Computed values

Within r²SCAN+rVV10, Cd1 O2 Tl2 (R-3m, #166) is found to have a volume of 18.5 Å³ per atom. Within r²SCAN+D4, Br2 Ge1 H6 Si1 (Pmc21, #26) is found to have a volume of 17.6 Å³ per atom. Within DFT (PBE), I2 Sr1 (Pnma, #62) is found to have a volume of 44.9 Å³ per atom. In experiments on it, the volume is 42.38 Å³/atom (diffraction). Ba1 F5 La1 (I41md, #109) was studied in DFT (r2SCAN), where its volume equals 15.2 Å³ per atom. Within DFT (r2SCAN), cubic perovskite LaCoO3 is found to have a volume of 11.2 Å³ per atom. In the lab, LaCoO3 (Pm-3m) shows a volume of 11.15 Å³/atom (diffraction). Within r²SCANh, rutile IrO2 is found to have a volume of 10.6 Å³ per atom. Measurements on it find a volume of 10.68 Å³/atom (diffraction). CsAuS3 (C2/m) was studied in r²SCAN+rVV10, where its volume equals 30.0 Å³ per atom. Within DFT (r2SCAN), As1 Cs1 Ir2 Sb1 (I4mm, #107) is found to have a volume of 26.1 Å³ per atom. defect chalcopyrite CdAl2Te4 was studied in DFT (r2SCAN), where its volume equals 33.0 Å³ per atom. Cd1 Se4 Sn1 Tl2 (Cmcm, #63) was studied in r²SCAN+rVV10, where its volume equals 27.8 Å³ per atom. fluorite HfO2 was studied in DFT (r2SCAN), where its volume equals 10.7 Å³ per atom. When it is measured, the volume is 11.15 Å³/atom (diffraction). Cl6 Sr1 Zr1 (P-31c, #163) was studied in DFT (r2SCAN), where its volume equals 32.9 Å³ per atom. I1 Na1 O2 Tl4 (C2/c, #15) was studied in r²SCAN+rVV10, where its volume equals 26.4 Å³ per atom. Ge1 Mn1 O3 (Fddd, #70) was studied in r²SCAN+U, where its volume equals 10.9 Å³ per atom. Measurements on Ge1 Mn1 O3 (Pbca) find a volume of 12.20 Å³/atom (diffraction). Within DFT (PBE), Co1 Fe2 Pd1 (Fm-3m, #225) is found to have a volume of 12.9 Å³ per atom. Within r²SCAN+rVV10, O4 Rb1 Sc1 Zr1 (P21/m, #11) is found to have a volume of 16.8 Å³ per atom. Ru1 Y3 (Pnma, #62) was studied in DFT (r2SCAN), where its volume equals 26.9 Å³ per atom. Within DFT (PBE), Cl1 La1 Te1 (Pnma, #62) is found to have a volume of 28.8 Å³ per atom. Ge1 Ir1 Ta1 (Pnma, #62) was studied in DFT (r2SCAN), where its volume equals 15.4 Å³ per atom. Al2 Lu2 O7 Sr1 (I4/mmm, #139) was studied in DFT (r2SCAN), where its volume equals 10.8 Å³ per atom. Ba1 Rb1 Te3 U1 (C2/m, #12) was studied in DFT (PBE), where its volume equals 41.1 Å³ per atom. Within DFT (PBE), Cl2 Cs4 Fe4 O7 (P-3, #147) is found to have a volume of 24.5 Å³ per atom. Within DFT (PBE), Ca2ReN3 (Cmc21) is found to have a volume of 16.0 Å³ per atom. Ca1 Eu3 Pt4 (Pmm2, #25) was studied in DFT (PBE), where its volume equals 24.2 Å³ per atom.